Simulation summary

Calculations on orthorhombic Nb6Cr5Ni intermetallic [Immm] ([001] axis strained uniaxially by -2.4%) with MACE-MPA-0 (machine-learned potential) yield a volume of 15 Å^3/atom.

With HSE06, we obtain for hexagonal Ta6FeP2 (tantalum iron phosphide) [P-62m] an elastic stiffness constant C33 of 358.7 GPa, an elastic stiffness constant C44 of 105.2 GPa, a Poisson's ratio from the Hill-averaged bulk and shear moduli of 0.308, a longitudinal wave velocity of the polycrystalline aggregate of 5.177 km/s, a speed of sound (shear waves, polycrystal) of 2.727 km/s and a Debye temperature from elastic wave velocities of 364.0 K.

With PET-OMat-S (machine-learned potential), we obtain for monoclinic ordered In0.4Ga0.6As [Cm] a compression modulus of 54 GPa.

Calculations on tetragonal FeCoPt4Ni4 intermetallic [P4mm] with WC yield a mean density of states in a window of roughly ±0.2 eV centred on EF of 1.266 states/eV per atom, a spin polarization near the Fermi level of -57.26 % and a largest atomic spin magnetic moment of 2.814 μ_B.

Calculations on trigonal SiBi4Te7 [P-3m1] (+0.75% biaxial strain parallel to (0001)) with r2SCAN+rVV10 yield a strain energy per atom of 0.816 meV atom⁻¹ and an average in-plane stress (σxx + σyy)/2 (tensile > 0) of 0.531 GPa.

With r2SCAN, we obtain for δ-WN [P-6m2] (+2.25% shear deformation between [0001] and [1-100]) a mean density of states in a window of roughly ±0.2 eV centred on EF of 0.499 states/eV per atom, a Fermi-surface average of vF of 7.184 10⁵ m/s, a strain energy per atom of 1.787 meV atom⁻¹ and a stress in shear of 2.645 GPa.

Calculations on thortveitite-type Cr2P2O7 with HSE06 yield a magnetic moment of 0.7 μB per atom.

Calculations on orthorhombic TiMo5 intermetallic [Cmmm] with PET-OMat-S (machine-learned potential) yield a modulus of rigidity (Hill average) of 85.97 GPa, an E_Hill of 228.9 GPa, a Poisson's ratio from the Hill-averaged bulk and shear moduli of 0.331, a longitudinal wave velocity of the polycrystalline aggregate of 6.058 km/s, a speed of sound (shear waves, polycrystal) of 3.045 km/s and a Debye temperature from elastic wave velocities of 405.6 K.

With r2SCAN, we obtain for NiPtIr12 [P-1] (on the lattice of NiPtCu12) an average nearest-neighbor distance ⟨dNN⟩ of 2.519 Å and a mean bond length between the Ir site and its 12 nearest neighbours of 2.549 Å.

With r2SCAN, we obtain for MgNi2Al [P4/mmm] a length of lattice vector a of 2.864 Å, a cell length c of 6.211 Å, a calculated density of 5.498 g cm⁻³, an average nearest-neighbor distance ⟨dNN⟩ of 2.504 Å and a smallest separation between any nickel atom and another atom of 2.452 Å.

Calculations on tetragonal BaAlTe2F [P4/mmm] with PBEsol yield a mean density of states in a window of roughly ±0.2 eV centred on EF of 0.223 states/eV per atom, a modulus of rigidity (Hill average) of 32.94 GPa, an E_Hill of 81.85 GPa, an elastic stiffness constant C11 of 98.19 GPa, an elastic stiffness constant C12 of 25.00 GPa and an elastic stiffness constant C13 of 33.53 GPa.

Calculations on orthorhombic TaNb2MoS8 (tantalum niobium molybdenum sulfide) [Pmm2] (at 0.5 GPa) with LDA yield a mean density of states in a window of roughly ±0.4 eV centred on EF of 0.587 states/eV per atom.

With PBEsol, we obtain for tetragonal MnPd5Si (manganese palladium silicide) [P4/mmm] (+1.2% biaxial strain parallel to (001)) a volume of 15 Å^3/atom.

With PBEsol, we obtain for Ba2Au3Se2Te2 [I4/mmm] a mean density of states in a window of roughly ±0.2 eV centred on EF of 0.219 states/eV per atom.

With PBEsol, we obtain for rhombohedral Hf3Si3N8 [R3] (+3% biaxial strain parallel to (0001)) a length of lattice vector a of 9.428 Å, a cell length c of 6.585 Å, a calculated density of 7.191 g cm⁻³, an average nearest-neighbor distance ⟨dNN⟩ of 1.812 Å, a shortest N nearest-neighbour distance of 1.715 Å and a largest N–ligand distance in the first coordination shell of 1.975 Å.

Calculations on cubic Ba2LaCoO6 (barium lanthanum cobalt oxide) [Fm-3m] with PBEsol yield a mean density of states in a window of roughly ±0.2 eV centred on EF of 0.530 states/eV per atom, a spin polarization near the Fermi level of -99.29 % and a largest atomic spin magnetic moment of 1.370 μ_B.

With rVV10, we obtain for CSe2 [Pbcn] (remark: doubtful) an orientationally averaged effective hole mass (harmonic average) of 0.662 m_0.

With PET-OMat-S (machine-learned potential), we obtain for MgZr3C2 [P63/mmc] a volume of 17 Å^3/atom.

With PET-OMAD-S (machine-learned potential), we obtain for hexagonal YPd2Tl3 intermetallic [P6/mmm] a heat of formation of -0.2 eV/atom.

Calculations on ZrPt2Ge3 [I4/mmm] with r2SCAN yield a calculated density of 10.83 g cm⁻³, an average nearest-neighbor distance ⟨dNN⟩ of 2.533 Å, a length of lattice vector a of 4.124 Å, a cell length c of 25.22 Å and a mean first-shell distance ⟨R⟩ for the Pt site of 2.457 Å.

With r2SCAN, we obtain for rhombohedral Pb6CdSTe6 [R3m] (-0.5% biaxial strain parallel to (0001)) a computed Eg of 0.8 eV.

Calculations on tetragonal HgVC4N4S4 [I-4] with vdW-DF-C09 yield a largest atomic spin magnetic moment of 1.254 μ_B.

Calculations on Mo2SnC [R3m] with GAM yield a mean density of states in a window of roughly ±0.2 eV centred on EF of 0.714 states/eV per atom and a Fermi-surface average of vF of 4.004 10⁵ m/s.

Calculations on tetragonal ordered Sn0.5Ge0.5As [I-42d] with PBEsol yield a heat of formation of 0.1 eV/atom.

With PBEsol, we obtain for SrSnS3 [Pm-3m] (at 12 GPa) a compression modulus of 114 GPa.

With PBEsol+SOC, we obtain for YRu2Cu3 [P6/mmm] a mean density of states in a window of roughly ±0.2 eV centred on EF of 0.870 states/eV per atom.

With PET-MAD-S 1.6 (machine-learned potential), we obtain for SrAgSn [P-62m] a lowest zone-center optical phonon frequency (negative if imaginary) of 65.92 1/cm.

Calculations on monoclinic V4CdO10 (vanadium cadmium oxide) [C2/m] with PBE+U yield a volume of 13 Å^3/atom.

With r2SCAN+D3(BJ), we obtain for monoclinic C4H4O2 [P21] (at 0.5 GPa) an effective mass of electrons of 1.73 m_0.

With PBEsol, we obtain for NiSe2 [C2/m] (+3.6% biaxial strain in the (001) plane) a volume of 18 Å^3/atom. In experiments on unstrained NiSe2 (Pa-3), the volume is 17.65 Å³/atom (diffraction).

With PBEsol, we obtain for trigonal CuAgNiSn2 intermetallic [P3m1] a computed Eg of 0.0 eV.

With PBEsol, we obtain for eta-AuSn4 [Ccce] (+3% shear deformation between [010] and [001]) a mean density of states in a window of roughly ±0.2 eV centred on EF of 0.445 states/eV per atom and a stress in shear of 0.156 GPa.